Ag₂Ni₃Sn₂ (No. 12)
functional: DFT-PBE
lattice constant a: 11.99 Å
lattice constant b: 4.056 Å
lattice constant c: 5.405 Å
density: 8.463 g/cm³
mean distance to the nearest neighbour: 2.597 Å
β of the conventional cell: 110.1 °

Sc3La (Fm-3m)
functional: vdW-DF-cx
remark: without LO-TO splitting
top optical phonon: 193 cm-1

Sr₃SiSe (No. 156), at 1 GPa
functional: DFT-PBE
change in volume: -5.053 %

TaSbSe5 (I4mm)
functional: DFT-PBEsol
density of states within about 0.2 eV of the Fermi level: 0.428 states/eV per atom

InSc3AlN5 (Cm)
functional: MS2
volume: 11.1 Å³/atom

SnV₂S₆, isolated sheet, at the lattice parameters of SnPt₂S₆
functional: DFT-r2SCAN
largest spin moment on one atom: 1.217 μB

Ag3Sn (I4/mmm)
functional: DFT-r2SCAN
volume: 18.9 Å³/atom
experiment: Ag3Sn (Pmmn): volume 18.49 Å³/atom (diffraction)

MgMnZnN₃ (No. 9), (100) biaxial strain, ε = -2.4%
functional: DFT-PBE
longest distance from Mg to its first shell of neighbours: 2.102 Å
strain normal to the (100) plane: 2.215 %